Simulation summary

According to PBE0, orthorhombic BaLa2UO7 (Cmcm) has a net moment of 0.0 μB per atom.
According to r2SCAN, the (210) surface of HgSc2Se4 (Fd-3m) has a surface energy of 0.6 J/m².
At the the RPA on the rivals' mixture (on r2SCAN's orbitals) level, HoRh2P2 (I4/mmm) shows an energy above the rivals' mixture by the RPA of 46 meV per atom.
At the r2SCAN level, a (120)-oriented monoclinic Zr2O3Se surface (P21) shows a surface energy of 0.9 J/m².
According to HSE06, calcium ferrite-type MgAl2O4 (Pnma) has an energy of formation of -3.0 eV per atom. As measured, MgAl2O4 (spinel, Fd-3m) has a formation enthalpy of -552.6 kcal/mol, or -3.423 eV/atom (298.15 K, equilibrium).
At the r2SCAN level, orthorhombic Mn4NiBiTe (Ima2) shows a density of 7.49 g/cm³, a cohesive energy of 3.33 eV/atom and a states at Fermi level of 0.203 per eV per atom.
At the r2SCAN level, TaCoAs (Pnma) shows a volume of 14 Å³ per atom.
According to r2SCAN, Sc5Al (P-6m2) has an energy of formation of -0.1 eV per atom.
According to r2SCAN, tetragonal Cs2Ba3Mo3Re2O20 (I-4) has a density of 4.93 g/cm³, an energy above competing phases of 27 meV/atom and a cohesive energy of 5.66 eV/atom.
According to HSE06, rhombohedral SrLaMgAsO6 (R3) has a calculated band gap of 5.2 eV.
According to a learned potential, on slabs that it relaxed and DFT didn't, hexagonal CsC7Bi3 (P-6) has a mean surface energy of the equilibrium shape, from slabs that a learned potential relaxed and DFT didn't of 0.39 J/m², a share of the equilibrium shape on its main form of face, from slabs that a learned potential relaxed and DFT didn't of 75 %, a flatness of the equilibrium shape, from slabs that a learned potential relaxed and DFT didn't of 7.37, an elongation of the equilibrium shape, from slabs that a learned potential relaxed and DFT didn't of 1 and a sphericity of the equilibrium shape, from slabs that a learned potential relaxed and DFT didn't of 0.53.
According to PBEsol, tetragonal Cu2SeS (I-42d) has a shear modulus of 13 GPa and a Young's modulus of 36 GPa.
According to r2SCAN+rVV10, cubic antiperovskite Sr3GeO (Pm-3m) has a volume of 25 Å³ per atom. Measurements on Sr3GeO (Pnma) find a volume of 25.73 Å³/atom (diffraction).
At the LAK level, monoclinic Be22Al3Si24P47 (P2) shows a density of 2.42 g/cm³ and an energy above competing phases of 56 meV/atom.
According to r2SCAN, rhombohedral Be3(PO4)2 (R3) has a calculated band gap of 6.9 eV.
At the r2SCAN+rVV10 level, hexagonal TlInSe2 (P63/mmc) shows a volume of 27 Å³ per atom. In experiments on TlInSe2 (I4/mcm), the volume is 27.77 Å³/atom (diffraction).
At the r2SCAN level, triclinic Ni3Pt5 (P-1) (remark: the magnetic order is undecided) shows a largest atomic moment of 1.08 μB, a magnetisation of 0.00 T, a size of the spin polarisation at Fermi level of 0.00 % and a lead of parallel spins over the best other order of -2 meV per magnetic atom.
According to r2SCAN+rVV10, the (170) surface of NaPtGa2 (Cmcm) has a surface energy of 0.8 J/m².
At the HSE06 level, rhombohedral Si2Se3 (R-3) shows a calculated least direct gap of 3.15 eV.
At the r2SCAN+rVV10 level, hexagonal Tl2Se (P63/mmc) shows a net moment of 0.0 μB per atom.
At the HSE06 level, tetragonal Cu2BeSiTe4 (I-4) shows a calculated least direct gap of 1.69 eV.
According to G0W0 with spin-orbit coupling, monoclinic BiRuS (P21/c) has a calculated band gap of 0.6 eV.
According to r2SCAN+rVV10, a (01-12)-oriented rhombohedral BaSrIr surface (R-3m) has a surface energy of 0.6 J/m².
At the HSE06+D3 level, Cd7Zn2(OH)Se2S6Cl (Cmc21) shows a calculated least direct gap of 1.97 eV, a calculated band gap with spin-orbit coupling of 1.91 eV, a density of 4.88 g/cm³ and an energy above competing phases of 42 meV/atom.
According to r2SCAN, tetragonal NaTaN2 (P41212) has a shear modulus of 32 GPa and a Young's modulus of 85 GPa.
At the HSE06 level, Sr4Ta2O9 (P-3c1) shows a calculated least direct gap of 5.78 eV.
At the HSE06 level, orthorhombic Sr2CaONH (Pnma) shows a net moment of 0.0 μB per atom.
At the PBEsol level, monoclinic Zr2PdPt6Au (C2/m) shows a density of 17.26 g/cm³ and a states at Fermi level of 0.42 per eV per atom.
At the DD-r2SCANH with spin-orbit coupling level, cubic BiBO3 (P213) shows an excess of the least direct gap over the band gap by DD-r2SCANH of 0.02 eV.
According to r2SCAN+rVV10 for the defects, against the other code's G0W0 band edges, rhombohedral RbScTe2 (R-3m) has a p-type doping limit above G0W0's valence-band top of -0.22 eV and a n-type doping limit below G0W0's conduction-band bottom of -0.69 eV.
At the r2SCAN level, RbY18Au38 (P4/mmm) shows a surface energy of the lowest termination of the easiest face of 0.13 J/m² and a work function of the lowest termination of the easiest face of 1.41 eV.
At the PBEsol level, tetragonal Hf3Ge (I-4) shows a volume of 20 Å³ per atom.